First-principles data

| crystal | symmetry | system | functional | result | lab value |
|---|---|---|---|---|---|
| SnNi3N | Pm-3m, #221 | - | HSE06 hybrid DFT | average DOS within approximately ±0.4 eV of the Fermi level 0.346 states/eV per atom | - |
| GaAgZr | Amm2, #38 | - | WC | average DOS within approximately ±0.4 eV of the Fermi level 0.638 states/eV per atom | - |
| BaSr3Cu4Sb4 | C2/m | - | r2SCAN meta-GGA | average DOS within approximately ±0.4 eV of the Fermi level 0.162 states/eV per atom; highest Γ-point phonon frequency of the simulation cell 182.0 cm⁻¹; alloy formation enthalpy from the P63/mmc parent compounds BaCuSb and SrCuSb 4.909 meV atom⁻¹ | - |
| GaIn2RuMg2 | C2/m, #12 | - | OFR2 | average DOS within approximately ±0.4 eV of the Fermi level 0.422 states/eV per atom | - |
| In4AgAu | P4/mmm, #123 | - | DFT (PBEsol) | average DOS within approximately ±0.4 eV of the Fermi level 0.334 states/eV per atom; highest Γ-point phonon frequency of the simulation cell 156.4 cm⁻¹ | - |
| AlB2-type magnesium diboride | P6/mmm, #191 | - | DFT (PBEsol) | average DOS within approximately ±0.4 eV of the Fermi level 0.227 states/eV per atom; directionally averaged bare plasma frequency 7.127 eV; intraband plasma frequency ωp (E ∥ ab) 7.271 eV; c-axis unscreened plasma energy 6.827 eV; direction-averaged resistivity scaling figure of merit (ρ0λ) 8.937 10⁻¹⁶ Ω m²; resistivity–mean free path product in the basal plane 8.293 10⁻¹⁶ Ω m² | plasma energy = 6.3 eV (in the basal plane, 295 K, ellipsometry and reflectivity), plasma energy = 6.3 eV (roughly, along c, from the spectral weight below 1.7 eV, at room temperature, by ellipsometry and reflectivity, on a single crystal) |
| Rh3CoAs4 | Pm, #6 | - | DFT (PBEsol) | average DOS within approximately ±0.4 eV of the Fermi level 0.501 states/eV per atom; arithmetic mean of the Voigt and Reuss shear moduli 71.55 GPa; aggregate Young's modulus Y (VRH) 189.6 GPa; highest Γ-point phonon frequency of the simulation cell 289.0 cm⁻¹; alloy formation enthalpy from the Pnma parent compounds RhAs and CoAs 16.66 meV atom⁻¹; Poisson's ratio νH in the Hill approximation 0.325 | - |
| Hg3Cd3S2Se4 | P-3m1, #164 | at the lattice parameters of Cd3Sn3S2Se4 | TM | average DOS within approximately ±0.4 eV of the Fermi level 0.347 states/eV per atom | - |
| CuLu2La | P4mm, #99 | - | r2SCAN meta-GGA | average DOS within approximately ±0.4 eV of the Fermi level 1.233 states/eV per atom | - |
| Al4V4NbTa3 | Pmm2, #25 | - | optB86b-vdW | average DOS within approximately ±0.4 eV of the Fermi level 0.859 states/eV per atom | - |
| Cu2BaSi2N | Fmmm, #69 | - | HSE06 hybrid DFT | average DOS within approximately ±0.4 eV of the Fermi level 0.251 states/eV per atom; highest Γ-point phonon frequency of the simulation cell 968.0 cm⁻¹ | - |
| Nb4Rh4Sn3Sb | P-43m | on the lattice of Nb4Rh4Bi3Sb | HSE06 hybrid DFT | average DOS within approximately ±0.4 eV of the Fermi level 0.792 states/eV per atom | - |
| Y4ZrNbZn6 | C2/m | - | DFT-LDA | average DOS within approximately ±0.4 eV of the Fermi level 0.896 states/eV per atom | - |
| rock-salt tin arsenide | Fm-3m, #225 | - | DFT-LDA | average DOS within approximately ±0.4 eV of the Fermi level 0.342 states/eV per atom | - |
| Ni2Rh3Hf3B | P-62m, #189 | - | HSE06 hybrid DFT | average DOS within approximately ±0.4 eV of the Fermi level 0.255 states/eV per atom | - |
| Mo3NbTi2 | Pm, #6 | - | r²SCAN+rVV10 | average DOS within approximately ±0.4 eV of the Fermi level 0.862 states/eV per atom | - |
| Cu4CdCaO6 | Pmm2, #25 | ε_biax = -3% in the (100) plane | HSE06 hybrid DFT | average DOS within approximately ±0.4 eV of the Fermi level 0.202 states/eV per atom; strain energy Es 8.232 meV atom⁻¹; average in-plane stress (tensile positive) -3.722 GPa | - |
| ZnBaSr4 | P4/mmm, #123 | - | DFT (PBEsol) | average DOS within approximately ±0.4 eV of the Fermi level 1.234 states/eV per atom; highest Γ-point phonon frequency of the simulation cell 114.0 cm⁻¹ | - |
| Mg7Ca | P-6m2, #187 | - | HSE06 hybrid DFT | average DOS within approximately ±0.4 eV of the Fermi level 0.401 states/eV per atom | - |
| MnWO4 | Cmmm, #65 | - | PBEsol+SOC | average DOS within approximately ±0.4 eV of the Fermi level 0.423 states/eV per atom; maximum local spin moment 3.686 μ_B; largest orbital moment magnitude on any atom 0.015 μ_B | MnWO4 (P2/c): ordered moment = 4.42 μB (for Mn) |
| CoWZrSi2 | F222, #22 | - | AM05 | average DOS within approximately ±0.4 eV of the Fermi level 0.891 states/eV per atom; spin polarization ratio near the Fermi energy -19.81 %; maximum local spin moment 0.920 μ_B | - |
| RhCoNb10 | C2/m, #12 | - | HSE06 hybrid DFT | average DOS within approximately ±0.4 eV of the Fermi level 0.685 states/eV per atom; highest Γ-point phonon frequency of the simulation cell 253.3 cm⁻¹ | - |
| MoTiW2Te8 | P-6m2, #187 | ε_[11-20] = +0.75%, uniaxial | r²SCAN+rVV10 | average DOS within approximately ±0.4 eV of the Fermi level 0.225 states/eV per atom; strain energy Es 0.458 meV atom⁻¹; axial stress under uniaxial loading (tensile positive) 0.777 GPa | - |
| In2CrY6N3 | C2/m, #12 | - | AM05 | average DOS within approximately ±0.4 eV of the Fermi level 0.611 states/eV per atom; spin polarization ratio near the Fermi energy 8.46 %; maximum local spin moment 3.768 μ_B | - |
| In2Cu4CaBa | Pmm2, #25 | - | HSE06 hybrid DFT | average DOS within approximately ±0.4 eV of the Fermi level 0.417 states/eV per atom | - |
| Al9CuRh2 | P-3m1, #164 | - | r²SCAN+SOC | average DOS within approximately ±0.4 eV of the Fermi level 0.410 states/eV per atom | - |
| WB2 | Cmmm | - | vdW-DF-C09 | average DOS within approximately ±0.4 eV of the Fermi level 0.445 states/eV per atom | - |
| GaNbTaB | Cm, #8 | - | optB88-vdW | average DOS within approximately ±0.4 eV of the Fermi level 0.358 states/eV per atom | - |
| Zn6Au2CuNb3 | Cmmm, #65 | - | BEEF-vdW | average DOS within approximately ±0.4 eV of the Fermi level 0.430 states/eV per atom; alloy formation enthalpy from the P4/mmm parent compounds NbCuZn2 and NbAuZn2 -6.140 meV atom⁻¹ | - |
| Ti2ZrO | Cmmm, #65 | - | vdW-DF2 | average DOS within approximately ±0.4 eV of the Fermi level 0.694 states/eV per atom | - |
| L10 CoFe | P4/mmm | - | PBEsol+SOC | average DOS within approximately ±0.4 eV of the Fermi level 1.646 states/eV per atom; maximum local spin moment 2.310 μ_B; largest orbital moment magnitude on any atom 0.087 μ_B | Fe0.5Co0.5 (alloy): ordered moment = 2.9 μB (for Fe, neutron diffraction) |
| SrRu2P2 | Fmmm | - | DFT (PBEsol) | average DOS within approximately ±0.4 eV of the Fermi level 0.345 states/eV per atom; highest Γ-point phonon frequency of the simulation cell 409.6 cm⁻¹ | - |